Computed values

Compound & Symmetry & Case & Theory & Remark & Result & experiment \\
\hline
WMoTe4 & No. 187 & - & rev-vdW-DF2 & - & mean atomic volume 25 Å³ per atom & - \\
HfSnO4 & No. 12 & - & r²SCAN & doubtful: it includes the strain energy of another functional's geometry & ΔEf -2.8 eV per atom & - \\
GaAl & Cm & - & PBEsol & - & mean atomic volume 17 Å³ per atom & - \\
InAuPdSn & No. 156 & - & r²SCAN & - & DOS within ~0.2 eV of EF 0.477 states/eV per atom; ⟨vF⟩ 8.418 10⁵ m/s & - \\
Li3CrFe4O8 & C2/m & - & PBE+U & - & a 10.33 Å; b lattice parameter 6.083 Å; unit cell dimension c 6.135 Å; lattice parameter β (conventional cell) 125.9 ° & - \\
Ti5SiN8 & No. 216 & biaxially strained by +2% in the (001) plane & GFN1-xTB (tight binding) & - & energy relative to the unstrained structure 5.836 meV/atom; average of the two in-plane principal stresses (tension taken as positive) 4.883 GPa & - \\
cubic Laves phase CaIr2 & - & - & PET-OMAD-S (machine-learned potential) & - & mean atomic volume 17 Å³ per atom & - \\
BaCaNb2O6 & No. 44 & - & PBEsol & - & D_calc 5.780 g/cm^3; nearest-neighbor distance averaged over all atoms 2.141 Å; a 5.688 Å; b lattice parameter 8.067 Å; unit cell dimension c 5.750 Å; avg. NN distance at the Nb site (6 neighbors) 2.023 Å & - \\
Sn2Pb3Si3 & No. 156 & - & MACE-MPA-0 (machine-learned potential) & without LO-TO splitting & highest phonon wavenumber at q = 0 (without LO–TO splitting) 331 1/cm & - \\
Sc2F3Br3 & No. 146 & - & r²SCAN+D3(BJ) & doubtful & orientationally averaged effective hole mass (harmonic average) 0.975 m0 & - \\
cesium manganese iodide & No. 194 & biaxially strained by -1.2% in the (0001) plane & PBE & - & largest atomic spin magnetic moment 4.221 μ_B; energy relative to the unstrained structure 1.090 meV/atom; average of the two in-plane principal stresses (tension taken as positive) -0.299 GPa & unstrained CsMnI3 (P63/mmc): ordered moment 3.7 μB (powder, for Mn, neutron diffraction) \\
GaAl2BN4 & Amm2 & - & PBE+D3(BJ) & - & mean atomic volume 13 Å³ per atom & - \\
lithium sulfide & No. 194 & - & WC & - & polycrystalline shear modulus in the Voigt-Reuss-Hill approximation 23.99 GPa; VRH-averaged elastic modulus E 61.28 GPa; Poisson's ratio (Voigt–Reuss–Hill average) 0.277; aggregate compressional wave velocity VP 6.544 km s⁻¹; speed of sound (shear waves, polycrystal) 3.634 km s⁻¹ & - \\
Sb4PO4I & No. 12 & - & r²SCAN & - & ΔEf -0.8 eV per atom & - \\
scheelite-type hafnium germanate & - & uniaxial strain ε = -1.5% along [100] & RPBE & - & theoretical lowest direct band-gap energy E_dir 4.205 eV & - \\
antimony trisulfide & No. 166 & biaxially strained by -0.5% in the (0001) plane & PBE+D3(BJ) & doubtful: the gap is so narrow that the bands may be inverted & orientationally averaged effective hole mass (harmonic average) 0.264 m0 & - \\